Q: What does DFT-LDA give for Au1 Ba1 Br1 O2 [No. 40] (compare: mixture)?
A: The V_0 (LDA) is 20.69 Å3/atom and the LDA formation energy is -1.397 eV atom⁻¹.

Task: estimate the DFT-LDA result for Na1 O5 Si1 V1 [No. 15] (compare: mixture).
Answer: V_0 (LDA) 10.32 Å3/atom and LDA formation energy -2.710 eV atom⁻¹

Task: estimate the DFT-LDA result for Cs2PdBr3Cl [Amm2] (compare: mixture).
Answer: V_0 (LDA) 36.25 Å3/atom and LDA formation energy -1.300 eV atom⁻¹

Q: What does DFT-LDA give for Cu1 Ge1 Sc1 [No. 189] (compare: elements)?
A: The V_0 (LDA) is 15.18 Å3/atom and the LDA formation energy is -0.737 eV atom⁻¹.

Q: What does DFT-LDA give for Ga1 Pd2 [No. 139] (compare: structure)?
A: The V_0 (LDA) is 13.87 Å3/atom and the LDA formation energy is -0.596 eV atom⁻¹.
Measurements on Ga1 Pd2 (Pnma) find a volume of 14.54 Å³/atom (diffraction) and a formation enthalpy of -193.2 kJ/mol (powder, direct synthesis calorimetry).

Task: estimate the DFT-LDA result for C1 Co2 Mg1 Ni1 [No. 123] (compare: mixture).
Answer: V_0 (LDA) 10.12 Å3/atom, LDA formation energy -0.185 eV atom⁻¹ and maximum local magnetic moment (LDA) 0.00 Bohr magnetons

Task: estimate the DFT-LDA result for half-Heusler YNiBi (compare: mixture).
Answer: V_0 (LDA) 21.10 Å3/atom and LDA formation energy -0.777 eV atom⁻¹

Task: estimate the DFT-LDA result for Li4 S4 Sn1 [No. 82] (compare: structure).
Answer: V_0 (LDA) 19.46 Å3/atom and LDA formation energy -1.052 eV atom⁻¹

Task: estimate the DFT-LDA result for B1 Cr1 O3 [No. 62] (compare: structure).
Answer: V_0 (LDA) 8.50 Å3/atom, LDA formation energy -2.367 eV atom⁻¹ and maximum local magnetic moment (LDA) 2.23 Bohr magnetons
In the lab, B1 Cr1 O3 (R-3c) shows a volume of 8.59 Å³/atom (diffraction).

Task: estimate the DFT-LDA result for solid hydrogen peroxide (H₂O₂) [No. 92] (compare: mixture).
Answer: V_0 (LDA) 6.64 Å3/atom and LDA formation energy -0.822 eV atom⁻¹
In the lab, it shows a volume of 8.24 Å³/atom (diffraction).

Task: estimate the DFT-LDA result for PdSnF8 [Imm2] (compare: mixture).
Answer: V_0 (LDA) 12.04 Å3/atom and LDA formation energy -1.940 eV atom⁻¹

Task: estimate the DFT-LDA result for B20 RhSi [P213] (compare: structure).
Answer: V_0 (LDA) 12.52 Å3/atom and LDA formation energy -0.880 eV atom⁻¹
Measurements on it find a formation enthalpy of -122.17 kJ/mol. Measurements on RhSi (P21/c) find a volume of 13.04 Å³/atom (diffraction).

Task: estimate the DFT-LDA result for ScBeGe [I41md] (compare: elements).
Answer: V_0 (LDA) 14.79 Å3/atom and LDA formation energy -0.650 eV atom⁻¹

Task: estimate the DFT-LDA result for Al17 Mo4 S32 [No. 160] (compare: mixture).
Answer: V_0 (LDA) 17.52 Å3/atom, LDA formation energy -1.112 eV atom⁻¹ and maximum local magnetic moment (LDA) 0.12 Bohr magnetons

Task: estimate the DFT-LDA result for Be3 Ni6 Si2 [No. 166] (compare: mixture).
Answer: V_0 (LDA) 9.34 Å3/atom and LDA formation energy -0.554 eV atom⁻¹

Q: What does DFT-LDA give for Lu1 O3 Y1 [No. 8] (compare: mixture)?
A: The V_0 (LDA) is 12.72 Å3/atom and the LDA formation energy is -3.897 eV atom⁻¹.